Calculations on ZnPo (space group F-43m) with LDA yield a bulk modulus B of 43 GPa.

Calculations on SrZnSi (space group P-6m2) with PBEsol yield a stiffness matrix element C13 of 22.58 GPa, a stiffness matrix element C33 of 87.47 GPa, a stiffness matrix element C44 of 32.84 GPa, a ν (Hill average) of 0.209, an isotropic aggregate V_P of 5.018 km/s and a polycrystalline shear wave velocity of 3.044 km/s.

Calculations on orthorhombic Os4O5 (space group No. 63) with r²SCAN yield a calculated density of 12.74 g/cc, an average nearest-neighbor distance of 1.918 Å, a unit-cell parameter a of 3.630 Å, a b lattice parameter of 7.893 Å, a cell parameter along the c axis of 15.30 Å and an average Os-site bond length (6 nearest neighbors) of 2.259 Å.

With B1WC, we obtain for cubic Be4FeSn (space group No. 216) a calculated lowest direct bandgap of 1.088 eV.

Calculations on OsS2 (space group Pnnm) with PBEsol (remark: doubtful: the gap is so narrow that the bands may be crossed or inverted) yield a calculated lowest direct bandgap of 0.698 eV.

With PBEsol, we obtain for tetragonal SrZn4Ge3 (space group No. 123) an atomic volume of 18.9 A^3/atom.

Calculations on tetragonal RbHg4Bi3 (space group No. 123) with SevenNet-l3i5 (machine-learned potential) yield a lowest q = 0 optical phonon frequency ν_opt (minus sign if imaginary) of 12.29 cm^-1.

Calculations on orthorhombic Sc2GeSe (space group No. 69) with r²SCAN yield a mean density of states in a window of roughly ±0.4 eV centred on E_F of 0.185 states/eV per atom and a total energy with respect to the Pmmn-ordered phase of -5.411 meV/atom.

Calculations on monoclinic NiSi2 (space group No. 12) (lattice parameters set to PtSi2 values) with PBEsol yield a mean density of states in a window of roughly ±0.2 eV centred on E_F of 0.329 states/eV per atom.

Calculations on WAs (space group Pnma) with rev-vdW-DF2 yield a reflectance (589 nm) of 51.64 %, a refractive index at 589 nm of 3.527, a k (589 nm) of 2.946, a refractive index at 193 nm of 2.305 and a k (193 nm) of 3.027.

With HSE06, we obtain for tetragonal In3Ga2As5 (space group No. 123) (remark: doubtful: it includes the strain energy of another functional's geometry) an E_f of 0.06 eV/atom.

With r²SCAN+SOC, we obtain for V10NbW (space group C2/m) (C2/m order) a mean density of states in a window of roughly ±0.4 eV centred on E_F of 1.449 states/eV per atom.

With SevenNet-l3i5 (machine-learned potential), we obtain for orthorhombic Ta2S5 (space group No. 65) an atomic volume of 25.1 A^3/atom.

Calculations on wurtzite BeSe with HSE06 yield a calculated lowest direct bandgap of 5.034 eV and a directionally averaged hole effective mass (harmonic mean) of 0.435 m₀. As measured, BeSe (zincblende, F-43m) has a smallest direct gap of 5.5 eV (direct gap at zone centre).

With HSE06+D3, we obtain for monoclinic AuCl3 (space group No. 14) an atomic volume of 28.5 A^3/atom. Experiment gives it a volume of 26.81 Å³/atom (diffraction).

With PBEsol, we obtain for hexagonal MoCu3 (space group No. 194) a mean density of states in a window of roughly ±0.2 eV centred on E_F of 0.802 states/eV per atom and a total-energy difference E − E_Pmmn of 3.60 meV/atom.

With LDA, we obtain for tetragonal ZrAu6Al (space group No. 123) a calculated electronic band gap of 0.00 eV.

Calculations on cubic Y2Ir6B (space group No. 225) with HSE06 yield a mean density of states in a window of roughly ±0.2 eV centred on E_F of 0.336 states/eV per atom.

Calculations on tetragonal Rh4Ir2In2BC (space group No. 139) with PET-OMat-S (machine-learned potential) (remark: without LO-TO splitting) yield a top zone-centre optical mode of 780 cm^-1.

With r²SCAN, we obtain for rhombohedral PbZrO3 (space group No. 148) (remark: doubtful: two programs disagree under PBEsol) a cell parameter along the c axis of 19.32 Å and an average Pb-site bond length (6 nearest neighbors) of 2.930 Å.

Calculations on monoclinic C2H4N2S2 (space group No. 14) with r²SCAN+D3(BJ) yield an electron effective mass m* of 1.27 m₀.

Calculations on triclinic C22H12N2O2S (space group No. 2) (at p = 1.5 GPa) with PBEsol+D3(BJ) (remark: doubtful) yield an electron effective mass m* of 4.08 m₀.

With LDA, we obtain for VIr4Ni3 (space group I4/mmm) a mean density of states in a window of roughly ±0.2 eV centred on E_F of 1.172 states/eV per atom.

Calculations on rhombohedral NaCdCl3 (space group No. 148) with MACE-MPA-0 (machine-learned potential) yield an E_f of -1.50 eV/atom.

Calculations on ZrPtGe2 (space group P4/nmm) with r²SCAN yield a mean density of states in a window of roughly ±0.2 eV centred on E_F of 0.480 states/eV per atom.

Calculations on B3Al5As3Bi5 (space group R3m) with PBEsol yield a mean density of states in a window of roughly ±0.4 eV centred on E_F of 0.158 states/eV per atom.

Calculations on o-Ni4B3 with LDA yield a calculated electronic band gap of 0.00 eV.

Calculations on monoclinic Ag5Zn3 (space group No. 10) with MACE-MPA-0 (machine-learned potential) yield a lowest q = 0 optical phonon frequency ν_opt (minus sign if imaginary) of 47.53 cm^-1.

With r²SCAN, we obtain for zinc-blende InSb (space group No. 216) (-0.8% (110) biaxial strain) a strain-induced change in total energy of 1.116 meV/atom and a mean in-plane stress (negative in compression) of -0.671 GPa.

Calculations on monoclinic C8H20AuF6N4P (space group No. 12) (at p = 1 GPa) with HSE06+D3 (remark: doubtful) yield an electron effective mass m* of 1.74 m₀.

Calculations on monoclinic Ti2PtS6 (space group No. 12) (at p = 6 GPa) with r²SCAN+D3(BJ) yield a unit-cell parameter a of 14.44 Å, a b lattice parameter of 3.391 Å, a cell parameter along the c axis of 6.670 Å, a calculated density of 5.085 g/cc, an average nearest-neighbor distance of 2.382 Å and an average S-site bond length (3 nearest neighbors) of 2.388 Å.

With PBEsol, we obtain for tetragonal Rb2LaReN4 (space group No. 82) (remark: without LO-TO splitting) a top zone-centre optical mode of 957 cm^-1.